Compound	Symmetry	System	Theory	Remark	Result	measured
PbAgGd	P6_3/mmc	-	PET-OMat-S (machine-learned potential)	-	C44 33.29 GPa; Poisson's ratio νH in the Hill approximation 0.279; isotropic aggregate VP 3.049 km s⁻¹; S-wave velocity of the polycrystalline material 1.687 km s⁻¹; Debye temperature ΘD from the average sound velocity 190.1 K	-
PtPbBr6	R-3m	-	SevenNet-l3i5 (machine-learned potential)	doubtful: it relaxed to a cell whose proportions differ from the given one's by over 8%	C44 10.77 GPa; Poisson's ratio νH in the Hill approximation 0.331; isotropic aggregate VP 2.128 km s⁻¹; S-wave velocity of the polycrystalline material 1.069 km s⁻¹; Debye temperature ΘD from the average sound velocity 107.8 K	-
HfZnCu2O4	P-3m1	-	MACE-MPA-0 (machine-learned potential)	-	C44 1.43 GPa	-
YAlO3	P3m1	-	MACE-MPA-0 (machine-learned potential)	doubtful: it relaxed to a cell whose proportions differ from the given one's by over 8%	C44 26.01 GPa; Poisson's ratio νH in the Hill approximation 0.277; isotropic aggregate VP 5.820 km s⁻¹; S-wave velocity of the polycrystalline material 3.233 km s⁻¹; Debye temperature ΘD from the average sound velocity 454.9 K	YAlO3 (perovskite structure, Pnma): longitudinal speed of sound = 8.12 km/s (polycrystal), transverse speed of sound = 4.57 km/s (polycrystal)
MoZr2N3	P-3m1	-	PET-MAD-S 1.6 (machine-learned potential)	-	C44 164.0 GPa; Poisson's ratio νH in the Hill approximation 0.336; isotropic aggregate VP 6.754 km s⁻¹; S-wave velocity of the polycrystalline material 3.357 km s⁻¹; Debye temperature ΘD from the average sound velocity 497.5 K	-
Al3PAsSb	P3m1	-	SevenNet-l3i5 (machine-learned potential)	-	C44 25.79 GPa	-
TiN	-	cell parameters taken from GaN	DFT (PBEsol)	-	C44 168.9 GPa; Poisson's ratio νH in the Hill approximation 0.223; isotropic aggregate VP 10.01 km s⁻¹; S-wave velocity of the polycrystalline material 5.976 km s⁻¹; Debye temperature ΘD from the average sound velocity 932.6 K	unstrained TiN (B1, Fm-3m): Debye temperature = 636 K (calorimetric, computed per mole of metal atoms, not per mole of all atoms, low-temperature specific heat); unstrained TiN (Fm-3m): Poisson's ratio = 0.23 (298 K), longitudinal speed of sound = 9.4 km/s (Brillouin scattering), transverse speed of sound = 5.72 km/s (Brillouin scattering); unstrained TiN (cubic, Fm-3m): C44 = 163 GPa
SnSi3	R3m	cell parameters taken from GeSi3	GFN1-xTB (tight binding)	-	C44 6.02 GPa	-
AlGaAsSb	P3m1	cell parameters taken from GaAlPSb	PET-OMat-S (machine-learned potential)	-	C44 24.57 GPa; Poisson's ratio νH in the Hill approximation 0.303; isotropic aggregate VP 4.809 km s⁻¹; S-wave velocity of the polycrystalline material 2.556 km s⁻¹; Debye temperature ΘD from the average sound velocity 290.3 K	-
Bi4Pt	P4/nbm	-	PET-OMat-S (machine-learned potential)	-	C44 8.18 GPa	-
AlNb4VN6	P3m1	-	MACE-MPA-0 (machine-learned potential)	-	C44 144.3 GPa	-
In2PAs	P-4m2	-	DFT (PBEsol)	-	C44 37.95 GPa; Poisson's ratio νH in the Hill approximation 0.293; Vickers hardness predicted by an empirical model 4.331 GPa; isotropic aggregate VP 4.335 km s⁻¹; S-wave velocity of the polycrystalline material 2.347 km s⁻¹; Debye temperature ΘD from the average sound velocity 260.7 K	-
Al2GaP3	P3m1	-	SevenNet-0 (machine-learned potential)	-	C44 26.31 GPa; Poisson's ratio νH in the Hill approximation 0.335; Vickers hardness predicted by an empirical model 4.473 GPa; isotropic aggregate VP 6.447 km s⁻¹; S-wave velocity of the polycrystalline material 3.210 km s⁻¹; Debye temperature ΘD from the average sound velocity 389.6 K	-
B1 HfN	-	-	DFT (PBEsol)	-	C44 120.7 GPa; Poisson's ratio νH in the Hill approximation 0.256; isotropic aggregate VP 6.016 km s⁻¹; S-wave velocity of the polycrystalline material 3.443 km s⁻¹; Debye temperature ΘD from the average sound velocity 506.0 K	C44 = 150 GPa (rock salt), Poisson's ratio = 0.25 (cubic), Debye temperature = 291 K (NaCl type, 298 K, diffraction, X-ray Debye-Waller factors)
Ge2V2Te5	P-3m1	-	PET-OMat-S (machine-learned potential)	-	C44 17.10 GPa	-
Ge7Si	P3m1	-	DFT (PBE)	-	C44 39.35 GPa; Poisson's ratio νH in the Hill approximation 0.202; Vickers hardness predicted by an empirical model 6.885 GPa; isotropic aggregate VP 5.057 km s⁻¹; S-wave velocity of the polycrystalline material 3.092 km s⁻¹; Debye temperature ΘD from the average sound velocity 355.6 K	-
InAlO3	R-3c	-	SevenNet-l3i5 (machine-learned potential)	-	C44 86.59 GPa; Poisson's ratio νH in the Hill approximation 0.341; isotropic aggregate VP 6.407 km s⁻¹; S-wave velocity of the polycrystalline material 3.149 km s⁻¹; Debye temperature ΘD from the average sound velocity 484.4 K	-
Co3PtNi3	R3m	-	EAM (force field)	-	C44 57.42 GPa; Poisson's ratio νH in the Hill approximation 0.343; isotropic aggregate VP 4.843 km s⁻¹; S-wave velocity of the polycrystalline material 2.366 km s⁻¹; Debye temperature ΘD from the average sound velocity 350.1 K	-
HgS	P6_3mc	initial symmetry P63mc, configuration 1	PET-OMat-S (machine-learned potential)	-	C44 14.02 GPa; Poisson's ratio νH in the Hill approximation 0.347; isotropic aggregate VP 3.127 km s⁻¹; S-wave velocity of the polycrystalline material 1.512 km s⁻¹; Debye temperature ΘD from the average sound velocity 168.6 K	HgS (cinnabar, P3121): longitudinal speed of sound = 2.4 km/s, transverse speed of sound = 1.27 km/s; HgS (phase not stated): Debye temperature = 152 K (calorimetric, extrapolated to 0 K)
Mo	-	-	DFT (PBEsol)	-	C44 107.9 GPa; Poisson's ratio νH in the Hill approximation 0.303; isotropic aggregate VP 6.540 km s⁻¹; S-wave velocity of the polycrystalline material 3.477 km s⁻¹; Debye temperature ΘD from the average sound velocity 465.6 K	C44 = 110 GPa (bcc), Poisson's ratio = 0.31 (293 K), longitudinal speed of sound = 6.29 km/s (293 K), transverse speed of sound = 3350 m/s (bcc), Debye temperature = 380 K (bcc, 298 K)
rock-salt ZrN	Fm-3m	-	revTPSS	-	C44 115.6 GPa; Poisson's ratio νH in the Hill approximation 0.253; isotropic aggregate VP 8.015 km s⁻¹; S-wave velocity of the polycrystalline material 4.612 km s⁻¹; Debye temperature ΘD from the average sound velocity 665.4 K	C44 = 138 GPa (295 K, neutron scattering), Poisson's ratio = 0.22 (sound velocity), Debye temperature = 515 K (calorimetric, heat capacity)
HgCdSeTe	R3m	on the lattice of HgZnSeTe	RPBE	doubtful	C44 6.31 GPa; Poisson's ratio νH in the Hill approximation 0.426; isotropic aggregate VP 3.088 km s⁻¹; S-wave velocity of the polycrystalline material 1.111 km s⁻¹; Debye temperature ΘD from the average sound velocity 118.5 K	-
Ru6MoW	P-6m2	-	PET-OMAD-S (machine-learned potential)	-	C44 129.8 GPa; Poisson's ratio νH in the Hill approximation 0.298; isotropic aggregate VP 6.083 km s⁻¹; S-wave velocity of the polycrystalline material 3.261 km s⁻¹; Debye temperature ΘD from the average sound velocity 451.9 K	-
PtZrGe	F-43m	-	SCAN	-	C44 89.21 GPa	-
NbTaLiAgO6	R3	-	SevenNet-l3i5+D3(BJ) (machine-learned potential)	-	C44 10.19 GPa; Poisson's ratio νH in the Hill approximation 0.372; isotropic aggregate VP 4.227 km s⁻¹; S-wave velocity of the polycrystalline material 1.911 km s⁻¹; Debye temperature ΘD from the average sound velocity 277.9 K	-
PbSi4C5	I-4m2	-	PET-OMat-S (machine-learned potential)	-	C44 162.4 GPa	-
Ta2WSi3C6	P3m1	-	PET-OMAD-S (machine-learned potential)	-	C44 50.07 GPa	-
In5GaTe2Se4	P3m1	-	PET-OMAD-S+D3(BJ) (machine-learned potential)	-	C44 12.88 GPa; Poisson's ratio νH in the Hill approximation 0.284	-
Ru	Fm-3m	-	optB88-vdW	-	C44 239.2 GPa; Poisson's ratio νH in the Hill approximation 0.252; isotropic aggregate VP 6.776 km s⁻¹; S-wave velocity of the polycrystalline material 3.903 km s⁻¹; Debye temperature ΘD from the average sound velocity 536.6 K	Ru (P63/mmc): Debye temperature = 600 K (0 K); Ru (hcp, P63/mmc): Poisson's ratio = 0.25 (298 K, annealed), longitudinal speed of sound = 6530 m/s, or 6.53 km/s (293 K), transverse speed of sound = 3740 m/s
NbP	I4_1md	-	DFT-LDA	-	C44 113.3 GPa; Poisson's ratio νH in the Hill approximation 0.266; isotropic aggregate VP 7.383 km s⁻¹; S-wave velocity of the polycrystalline material 4.167 km s⁻¹; Debye temperature ΘD from the average sound velocity 556.3 K	C44 = 109 GPa (tetragonal non-centrosymmetric, single crystal, 77 K, ultrasound pulse-echo)
Ru11Nb	R32	-	GFN1-xTB (tight binding)	-	C44 132.4 GPa	-
In3Ga2AlN6	P3m1	-	GFN1-xTB (tight binding)	-	C44 29.96 GPa	-